First-principles data

compound & symmetry & system & theory & result & measured \\
\hline
D03 Fe3Si & - & - & PBEsol & length of lattice vector a 5.532 angstrom; crystal density 7.674 g cm⁻³; avg. NN distance r_NN 2.396 angstrom & a = 5.65 Å (D0_3, powder XRD), density 7.25 g/cm³ (D0_3, from lattice parameters) \\
TiNbCSi & R3m & at 5 GPa & PBE & length of lattice vector a 3.053 angstrom; unit-cell edge length c 19.78 angstrom; crystal density 5.646 g cm⁻³; avg. NN distance r_NN 2.270 angstrom; shortest Nb–neighbor distance in the first coordination shell 2.178 angstrom; longest Nb–X distance (X = first-shell neighbor) 2.178 angstrom & - \\
La8N4S3Se3 & Pm & - & PBEsol & length of lattice vector a 7.052 angstrom; unit-cell edge length b 4.045 angstrom; unit-cell edge length c 15.39 angstrom; crystal density 5.678 g cm⁻³; avg. NN distance r_NN 2.570 angstrom; conventional-cell β 90.95 deg & - \\
Ba2YPaO6 & Fm-3m, cubic & at 5 GPa & r2SCAN & length of lattice vector a 8.693 angstrom; crystal density 6.983 g cm⁻³; avg. NN distance r_NN 2.338 angstrom; shortest Y–neighbor distance in the first coordination shell 2.199 angstrom; longest Y–X distance (X = first-shell neighbor) 2.199 angstrom; volume change -3.557 % & Ba2YPaO6 (Fm-3m) at ambient pressure: a = 8.718 Å (X-ray powder camera) \\
ordered PtGe0.375Si0.625 & Pm, monoclinic & ε_[100] = +1%, uniaxial & r2SCAN & length of lattice vector a 5.720 angstrom; unit-cell edge length b 7.274 angstrom; unit-cell edge length c 6.017 angstrom; crystal density 12.73 g cm⁻³; avg. NN distance r_NN 2.432 angstrom; shortest Ge–neighbor distance in the first coordination shell 2.498 angstrom & - \\
ordered Ga0.5Al0.5P & P3m1, trigonal & - & PBE & length of lattice vector a 3.882 angstrom; unit-cell edge length c 6.385 angstrom; crystal density 3.162 g cm⁻³; avg. NN distance r_NN 2.380 angstrom; shortest P–neighbor distance in the first coordination shell 2.376 angstrom; longest P–X distance (X = first-shell neighbor) 2.393 angstrom & - \\
AgZnF3 & Cmcm, orthorhombic & at 16 GPa & PBE & length of lattice vector a 2.972 angstrom; unit-cell edge length b 9.838 angstrom; unit-cell edge length c 7.660 angstrom; crystal density 6.827 g cm⁻³; avg. NN distance r_NN 2.092 angstrom; ⟨d⟩ from the Ag site to its 6 NNs 2.470 angstrom & - \\
ordered Bi2Se1.5Te1.5 & Pm, monoclinic & - & PBE+D3(BJ) & length of lattice vector a 11.81 angstrom; unit-cell edge length b 4.231 angstrom; unit-cell edge length c 12.22 angstrom; crystal density 7.916 g cm⁻³; avg. NN distance r_NN 2.891 angstrom; conventional-cell β 90.75 deg & - \\
Zr3Ti5Si8 & Pmm2 & at 2 GPa & PBE & length of lattice vector a 3.704 angstrom; unit-cell edge length b 7.551 angstrom; unit-cell edge length c 9.079 angstrom; crystal density 4.824 g cm⁻³; avg. NN distance r_NN 2.646 angstrom & - \\
ZrFeH2 & Cmmm, orthorhombic & - & PBEsol & length of lattice vector a 6.362 angstrom; unit-cell edge length b 7.317 angstrom; unit-cell edge length c 2.945 angstrom; crystal density 7.223 g cm⁻³; avg. NN distance r_NN 1.922 angstrom & - \\
HfZrNi2Sn2 & R3m, rhombohedral & - & LDA & length of lattice vector a 4.236 angstrom; unit-cell edge length c 20.75 angstrom; crystal density 9.649 g cm⁻³; avg. NN distance r_NN 2.586 angstrom; shortest Ni–neighbor distance in the first coordination shell 2.578 angstrom; longest Ni–X distance (X = first-shell neighbor) 2.611 angstrom & - \\
GeSc2SeTe3 & Imm2 & -1.5% uniaxial strain along [010] & LDA & length of lattice vector a 5.651 angstrom; unit-cell edge length b 5.649 angstrom; unit-cell edge length c 11.13 angstrom; crystal density 5.832 g cm⁻³; avg. NN distance r_NN 2.719 angstrom; shortest Ge–neighbor distance in the first coordination shell 2.553 angstrom & - \\